GGA-PBEsol run on Zr₆SiP₂ in P6̄2m (remark: without LO-TO splitting) finished: highest-frequency Γ mode without LO–TO splitting = 436 cm^-1
HSE run on MgRhSi₂ in P2₁/m finished: mean atomic volume = 15.9 Å3/atom
r²SCAN run on ZrIr₂Co in P4/mmm finished: mean atomic volume = 14.6 Å3/atom
HSE run on Hg₂Cd₃Se₃Te₂ in Cm finished: average Cd-site bond length (4 nearest neighbors) = 2.740 Å
evGW0@r2SCAN run on K₂S₃ in Cmc2₁, under uniaxial strain of +1.6% in the [100] direction finished: calculated direct band gap = 3.500 eV
GGA-PBEsol run on Rb₂MnCl₆ in Fm3̄m, parallel spin alignment finished: mean atomic volume = 26.0 Å3/atom; vs experimental value: Rb2MnCl6 (Fm-3m): volume 26.45 Å³/atom (diffraction)
r²SCAN run on MnMoAs₂ in Pmn2₁, uudd state finished: net magnetization = 0.00 Bohr magnetons per atom
r²SCAN run on V₅S₄ in I4/m finished: a-axis length = 8.936 Å, c-axis length = 3.167 Å, theoretical density = 5.028 g/cm^3, mean nearest-neighbour (NN) spacing = 2.340 Å, smallest first-neighbour distance of vanadium = 2.321 Å, maximum first-shell bond length around vanadium = 2.616 Å; vs experimental value: a = 8.988, c = 3.224 Å (diffraction)
HSE06+D3 run on β-TeO₂ in Pbca finished: maximum first-shell bond length around oxygen = 2.124 Å
HSE run on Cu₇Ag in Fm3̄m finished: lowest optical-branch frequency at the BZ center (negative for an imaginary mode) = 86.02 cm^-1
PET-OMat-S (machine-learned potential) run on Sr₂Hg₂InGa₅ in C2 finished: enthalpy of formation = -0.36 eV per atom
optPBE-vdW run on FeCu₂Au in R3̄m finished: mean density of states in a window of roughly ±0.2 eV centred on E_F = 0.644 states/eV per atom, mean Fermi velocity ⟨v_F⟩ = 4.463 10⁵ m/s, spin polarisation in the vicinity of the Fermi level = -49.87 %, largest local magnetic moment (spin contribution) = 2.703 Bohr magnetons
r2SCAN+SOC run on TaNb in P4/mmm finished: mean atomic volume = 18.0 Å3/atom
optB86b-vdW run on C7H3IN4 in P21, at 4.5 GPa finished: directionally averaged hole effective mass (harmonic mean) = 0.940 mₑ
GGA-PBEsol run on Sc₃SiCP₂N in Pm finished: mean atomic volume = 15.3 Å3/atom
SevenNet-l3i5 (machine-learned potential) run on Al2AgAuO4 in P-6m2 (remark: without LO-TO splitting) finished: highest-frequency Γ mode without LO–TO splitting = 668 cm^-1